At the hybrid DFT (HSE06) level, LuYO3 [P63/mmc] shows a calculated minimum direct energy gap of 4.81 eV and a calculated E_gap with SO coupling of 4.80 eV.
At the hybrid DFT (HSE06) level, ZnGe2O5 [Cmcm] shows a calculated minimum direct energy gap of 3.82 eV, a calculated E_gap with SO coupling of 3.47 eV, a ρ_calc of 5.67 g/cm³ and a formation energy with respect to competing phases of 105 meV atom⁻¹.
At the hybrid DFT (HSE06) level, cristobalite SiO2 [P41212] shows a calculated minimum direct energy gap of 7.51 eV. In the lab, SiO2 (P42/mnm) shows an optical gap of 8.75 eV (single crystal, 290 K, optical absorption threshold).
At the hybrid DFT (HSE06) level, KNd2CuS4 [Cmcm] (remark: 4f levels left out) shows a calculated minimum direct energy gap of 1.86 eV and a calculated E_gap with SO coupling of 1.74 eV.
At the hybrid DFT (HSE06) level, CdZnSe2 [P-4m2] shows a calculated minimum direct energy gap of 1.77 eV, a calculated E_gap with SO coupling of 1.63 eV, a ρ_calc of 5.37 g/cm³ and a formation energy with respect to competing phases of 14 meV atom⁻¹. When CdZnSe2 (alloy, F-43m) is measured, the band gap is 2.1 eV (experimental value quoted from Adachi's 2009 compilation).
According to r²SCAN+U+rVV10, ilmenite-type TiSnO3 has a calculated minimum direct energy gap of 1.69 eV.
At the hybrid DFT (HSE06) level, Al2SiTe [I-42d] shows a calculated minimum direct energy gap of 1.59 eV.
According to hybrid DFT (HSE06), Cu2InAlS4 [I-4] has a calculated minimum direct energy gap of 2.08 eV.
According to hybrid DFT (HSE06), BiScO4 [P2/c] has a calculated minimum direct energy gap of 2.61 eV and a calculated E_gap with SO coupling of 2.63 eV.
At the hybrid DFT (HSE06) level, CdAsP [P41212] shows a calculated minimum direct energy gap of 1.85 eV.
According to hybrid DFT (HSE06), Sr5Ge2N6 [C2/c] has a calculated minimum direct energy gap of 2.66 eV, a calculated E_gap with SO coupling of 2.54 eV, a ρ_calc of 4.90 g/cm³ and a formation energy with respect to competing phases of -33 meV atom⁻¹.
At the hybrid DFT (HSE06) level, Sr2Ca2NF5 [Immm] shows a calculated minimum direct energy gap of 3.27 eV.
At the hybrid DFT (HSE06) level, Ba2CaMoO6 [Fm-3m] shows a calculated minimum direct energy gap of 3.51 eV.
According to hybrid DFT (HSE06), hexagonal Ga2S3 [P61] has a calculated minimum direct energy gap of 2.93 eV and a calculated E_gap with SO coupling of 2.93 eV. In the lab, Ga2S3 (Cc) shows a band gap of 2.8 eV and a band gap of 3.2 eV.
According to hybrid DFT (HSE06), RbRuS2 [C2/c] has a calculated minimum direct energy gap of 1.20 eV and a calculated E_gap with SO coupling of 1.01 eV.
According to hybrid DFT (HSE06), farringtonite (Mg3(PO4)2) has a calculated minimum direct energy gap of 7.19 eV.
At the hybrid DFT (HSE06) level, Fe7Ti3O15 [Cc] shows a calculated minimum direct energy gap of 1.27 eV.
According to hybrid DFT (HSE06), double perovskite La2MgSnO6 has a calculated minimum direct energy gap of 6.01 eV.
According to hybrid DFT (HSE06), β-K2SO4-type Ba2SiO4 has a calculated minimum direct energy gap of 6.48 eV.
At the hybrid DFT (HSE06) level, Cd3ZnO4 [Pmn21] shows a calculated minimum direct energy gap of 1.30 eV and a calculated E_gap with SO coupling of 1.29 eV. Experiment gives Cd3ZnO4 (alloy, Fm-3m) an optical gap of 2.8 eV.
At the hybrid DFT (HSE06) level, CuBe2GaTe4 [I-42m] shows a calculated minimum direct energy gap of 2.35 eV, a calculated E_gap with SO coupling of 1.35 eV, a ρ_calc of 5.52 g/cm³ and a formation energy with respect to competing phases of 20 meV atom⁻¹.
At the hybrid DFT (HSE06) level, AgZn2AlTe4 [I-42m] shows a calculated minimum direct energy gap of 2.07 eV.
According to hybrid DFT (HSE06), SrLa2WO7 [P21/c] has a calculated minimum direct energy gap of 4.53 eV.
According to DFT (r2SCAN), ScTaO4 [I41md] has a calculated minimum direct energy gap of 4.02 eV.
At the hybrid DFT (HSE06) level, Pb3Tb14Se24 [C2] (remark: 4f levels left out) shows a calculated minimum direct energy gap of 2.55 eV.
At the hybrid DFT (HSE06) level, Ca3Nb4O12F2 [R-3m] shows a calculated minimum direct energy gap of 4.53 eV and a calculated E_gap with SO coupling of 4.19 eV.
At the hybrid DFT (HSE06) level, stannite Cu2BeSnS4 shows a calculated minimum direct energy gap of 1.17 eV.
At the hybrid DFT (HSE06) level, wurtzite GaAs shows a calculated minimum direct energy gap of 1.35 eV. Experiment gives GaAs (zincblende, F-43m) a band gap of 1.5 eV.
At the r²SCANh level, KIrS2 [R-3m] shows a calculated minimum direct energy gap of 2.35 eV, a calculated E_gap with SO coupling of 2.21 eV, a ρ_calc of 6.17 g/cm³ and a formation energy with respect to competing phases of -68 meV atom⁻¹.
According to hybrid DFT (HSE06), Ba5Sb2O2 [Ima2] has a calculated minimum direct energy gap of 1.69 eV.
According to hybrid DFT (HSE06), Li2MnZr6Cl15 [I4/mmm] has a calculated minimum direct energy gap of 2.01 eV and a calculated E_gap with SO coupling of 1.93 eV.
At the hybrid DFT (HSE06) level, BiGeTe3 [R-3] shows a calculated minimum direct energy gap of 0.83 eV.